Crystal	Space group	Case	experiment	Method	Remark	Cell volume per atom [Å^3/atom]
Na$_{2}$H$_{2}$I$_{3}$Br	Fmm2	-	-	DFT (r2SCAN)	-	28.4
MnFe2Pd	I4/mmm	-	-	MACE-MPA-0 (machine-learned potential)	not the ground state; doubtful: it relaxed to a cell whose proportions differ from the given one's by over 8%	13.0
α-beryllium oxide	-	(11$\bar{2}$0) in-plane biaxial strain of +0.75%	unstrained BeO (P63mc): volume = 6.90 Å³/atom (diffraction)	Tersoff (force field)	-	7.5
CsRb$_{5}$Cl$_{2}$Br$_{4}$	C2/m	-	-	MACE-MPA-0 (machine-learned potential)	-	42.0
Nb$_{2}$Co$_{3}$Ni$_{3}$	C222	-	-	DFT (PBEsol)	-	11.8
W$_{2}$AlInO$_{8}$	Cm	-	-	DFT (r2SCAN)	-	10.9
Rb$_{2}$AuI	R$\bar{3}$m	-	-	DFT (LDA)	-	40.8
CaY$_{2}$SnO$_{6}$	R3	(10$\bar{1}$0) in-plane biaxial strain of +3%	-	r²SCAN+rVV10	-	14.2
bromine monochloride	Cmcm	-	-	HSE06+D3	-	32.8
CaAuLiGe$_{2}$	I$\bar{4}$m2	-	-	HISS+SOC	-	19.2
FeRh$_{3}$Al$_{2}$	P4/mmm	uniaxial strain ε = +3% along [100]	-	hybrid DFT (HSE06)	-	13.4
Hg$_{2}$PbGeP$_{4}$	I$\bar{4}$	-	-	OFR2	-	24.4